Crystal, Space group, experiment, Functional, Result
AsP₃Tc, "P1̄, no. 2", -, HSE06 hybrid DFT, calculated electronic band gap 1.18 eV
As₂BeLi₄, "R3m, no. 160", -, HSE06 hybrid DFT, calculated electronic band gap 1.62 eV
Cs3SrCa2Bi3, Pmmn, -, HSE06 hybrid DFT, calculated electronic band gap 1.57 eV
CsO₆W₂, "Fd3̄m, no. 227", -, DFT (PBEsol), magnetic moment per atom 0.11 μ_B/atom
OsTa₂, "Cmcm, no. 63", -, DFT (PBE), volume per atom 16.8 Å3/atom
F₂NaO₂V, "P2₁, no. 4", volume = 12.96 Å³/atom (diffraction), r2SCAN meta-GGA, volume per atom 12.7 Å3/atom
Al₂O₄Sr, "C2, no. 5", Al2O4Sr (P21): volume = 13.71 Å³/atom (diffraction), r2SCAN meta-GGA, volume per atom 14.4 Å3/atom
Mg₂Ni₃Si, "R3̄m, no. 166", -, r2SCAN meta-GGA, E_form -0.44 eV per atom
N₄Si₂W, "P6₃/mmc, no. 194", -, r2SCAN+rVV10, D_calc 6.74 g cm⁻³; E_compound − E_competing phases 6 meV atom⁻¹; cohesion energy 6.48 eV per atom
CuNi₄Y, "P6̄m2, no. 187", -, DFT (PBEsol), D_calc 8.11 g cm⁻³; DOS at EF 1.15 per eV per atom
H₁₃Li₃Na₂Si₂, "P1̄, no. 2", -, r2SCAN meta-GGA, volume per atom 9.4 Å3/atom
Ag3SBr, Pm-3m, -, r2SCAN+rVV10, D_calc 6.39 g cm⁻³; E_compound − E_competing phases 74 meV atom⁻¹; cohesion energy 2.98 eV per atom
BrZr, "C2/m, no. 12", -, DFT (PBE), E_compound − E_competing phases 147 meV atom⁻¹; DOS at EF 0.54 per eV per atom
B₂Mn₄SiW, "I4/mcm, no. 140", -, r2SCAN meta-GGA, D_calc 8.35 g cm⁻³; E_compound − E_competing phases 121 meV atom⁻¹; cohesion energy 5.00 eV per atom; DOS at EF 0.43 per eV per atom
3R-In₂S₄Zn, -, volume = 22.65 Å³/atom (diffraction), HSEsol, volume per atom 22.4 Å3/atom
AlCuLi₄Se₄, "P1̄, no. 2", -, r2SCAN+rVV10, E_form -1.14 eV per atom
F₆TcV, "R3̄, no. 148", -, r2SCAN+U, E_form -2.73 eV per atom
Cu₂Li₇Si, "Imma, no. 74", -, r2SCAN meta-GGA, E_form -0.06 eV per atom
P₄RuSi₄, "Cc, no. 9", -, r2SCAN meta-GGA, E_form -0.31 eV per atom
CrMn₂O₈P₂, "P2₁/c, no. 14", -, r2SCAN+U, maximum local magnetic moment 4.18 Bohr magnetons; saturation magnetisation μ_0M_s 0.00 T; min(E_non-FM) − EFM -13 meV per magnetic atom
Sc2O3, Pbcn, "Sc2O3 (Ia-3): cohesive energy = 7.07 eV per atom (heats of formation); Sc2O3 (body-centred cubic, Ia-3): density = 3.864 g/cm³", DFT (PBE), D_calc 3.98 g cm⁻³; E_compound − E_competing phases 77 meV atom⁻¹; cohesion energy 6.99 eV per atom
CaCd₄Mn₂O₈, "Immm, no. 71", -, r2SCAN meta-GGA, volume per atom 13.0 Å3/atom
C₂N₂TaZr₃, "R3̄m, no. 166", -, r2SCAN meta-GGA, E_form -1.43 eV per atom
As₄S₃SeTe, "P1̄, no. 2", -, r2SCAN+D4, E_form -0.10 eV per atom